Simulation summary

| Compound | Space group | System | Theory | Remark | Result | experiment |
|---|---|---|---|---|---|---|
| tetragonal AlAuSiO4 | No. 82 | - | DFT (LDA) | - | elastic constant C44 -0.71 GPa | - |
| Mg2RuFeO6 | R3 | R3 order with 100% unlike pairs | MGGAC | doubtful: the result may owe much to the strain of another method's geometry | calculated band gap 0.17 eV | - |
| rhombohedral SnLa2Br2 | No. 166 | - | optPBE-vdW | - | lowest optical phonon at the zone centre (negative if imaginary) 61.44 cm⁻¹ | - |
| tetragonal VTiSi | No. 129 | - | DFT (r2SCAN) | - | density of states within about 0.2 eV of the Fermi level 0.535 states/eV per atom | - |
| triclinic C14H12Cl6Si2 | No. 2 | biaxial ε_∥ = +1.5%, (001) plane | HSE06+D3 | - | volume 13.9 Å³/atom | unstrained C14H12Cl6Si2 (P-1): volume 13.78 Å³/atom (293 K, diffraction) |
| C6Cl6 | P21/c | - | r2SCAN+D3(BJ) | doubtful | hole mass (harmonic mean over directions) 1.871 m_e | - |
| MgGeO3 ilmenite | - | uniaxial [1-100] strain of -0.5% | DFT (r2SCAN) | - | volume 9.7 Å³/atom | unstrained MgGeO3 (R-3): volume 9.67 Å³/atom (diffraction) |
| trigonal Mo2WS2Se2Te2 | No. 156 | - | r2SCAN+D3(BJ) | - | volume 21.7 Å³/atom | - |